DFT-HSE06 predicts that hexagonal FePdS₂ (space group No. 187) has a net moment of 0.7 μB/atom.

PBEsol+SOC predicts that LaCo2GeSb (space group P4/nmm) has a net moment of 0.1 μB/atom.

DFT-r2SCAN gives rhombohedral RbUF₆ (space group No. 148) a net moment of 0.1 μB/atom.

PBEsol+SOC predicts that MnCo3Al2 (space group P4/mmm) has a net moment of 0.7 μB/atom.

PBEsol+SOC gives tetragonal VOF (space group No. 92) a net moment of 0.7 μB/atom.

LDA (VWN) gives trigonal VZrS₂Se₂ (space group No. 164) (at a pressure of 1 GPa) a net moment of 0.1 μB/atom.

optPBE-vdW gives tetragonal BaCaMnCoO₅ (space group No. 139) (uniaxially strained by +2% along [001], zero transverse strain) a net moment of 0.7 μB/atom.

DFT-HSE06 predicts that hexagonal PuNi₅ (space group No. 191) ((0001) plane strained biaxially by +0.5%) has a net moment of 1.0 μB/atom.

PBEsol+SOC gives fct CoPt ((001) plane strained biaxially by -2.25%) a net moment of 1.0 μB/atom. Experimentally, unstrained CoPt (P4/mmm) has a net moment of 1.2 μB/atom.

AM05 gives Mn2ZnC (space group R-3m) a net moment of 1.0 μB/atom.

GAM gives tetragonal Mn₃Fe₄ (space group No. 139) a net moment of 1.9 μB/atom.

DFT-HSE06 gives monoclinic MnFe₈Pt₃ (space group No. 10) (remark: not the ground state) a net moment of 2.5 μB/atom.

DFT-PBEsol predicts that trigonal Fe₂Si (space group No. 164) (-1.6% axial strain in the [0001] direction) has a net moment of 0.7 μB/atom.

HSE06+D3(BJ) gives triclinic VS₃ (space group No. 2) ([100], [010] shear strain component = +3%) a net moment of 0.0 μB/atom.

r2SCAN+rVV10 predicts that trigonal VPt₄SSe₉ (space group No. 156) has a net moment of 0.1 μB/atom.

PBEsol+SOC predicts that NpCo2Si2 (space group I4/mmm) has a net moment of 0.0 μB/atom.

AM05 gives triclinic Ca₂AlCrF₁₀ (space group No. 2) a net moment of 0.2 μB/atom.

DFT-r2SCAN gives K2MnCl4Br2 (space group I4/mmm) (+2.4% uniaxial strain along [001]) a net moment of 0.3 μB/atom.

DFT-HSE06 gives Ba3NiO4 (space group R-3c) (+2% uniaxial strain along [0001], other dimensions held) a net moment of 0.2 μB/atom.

DFT-PBEsol predicts that tetragonal CrHfF₆ (space group No. 139) (at a pressure of 9 GPa) has a net moment of 0.5 μB/atom.

DFT-PBEsol predicts that cubic HfMnAuRh (space group No. 216) has a net moment of 1.1 μB/atom.

DFT-PBEsol gives tetragonal FeBiO₄ (space group No. 109) a net moment of 0.5 μB/atom.

DFT-r2SCAN gives orthorhombic V₅P₆ (space group No. 65) a net moment of 0.1 μB/atom.

N12 predicts that cubic CmPt₂ (space group No. 227) (at a pressure of 3 GPa) has a net moment of 2.3 μB/atom.